Calculated properties

[HSE06@PBE] 14H-SiC (space group #156): calculated min. direct gap = 3.956 eV [experimental value: SiC (cubic, F-43m): smallest direct gap 6.0 eV (300 K)]
[LDA] η2-CuAl (space group #12), (001) plane strained biaxially by -2.4%: density of electronic states g(E) within roughly 0.2 eV on either side of the Fermi level = 0.197 states/eV per atom, energy difference ΔE with respect to the unstrained lattice = 13.10 meV atom⁻¹, mean biaxial stress (tension positive) = -6.536 GPa
[SevenNet-0 (machine-learned potential)] cubic HfO2 (space group #225): bulk modulus B = 239 GPa [experimental value: HfO2 (PbCl2 type, Pnma): bulk modulus 340 GPa]
[r2SCAN] Na2SrSnS4 (sodium strontium tin sulfide) (space group #121): electron band mass = 0.35 mₑ
[PBE] G-phase Co16Sc6Si7: magnetic moment = 0.2 μB/atom
[PBE+D3(BJ)] zinc blende CdS: V/N = 25 A^3/atom [experimental value: volume 24.81 Å³/atom (diffraction)]
[rSCAN] Mn3AlC (manganese aluminum carbide) (space group #221), uniaxial [110] strain of -2.4%: calculated band gap = 0.0 eV
[WC] Fe3Co3Cd2C2 (space group P4mm): magnetic moment = 0.5 μB/atom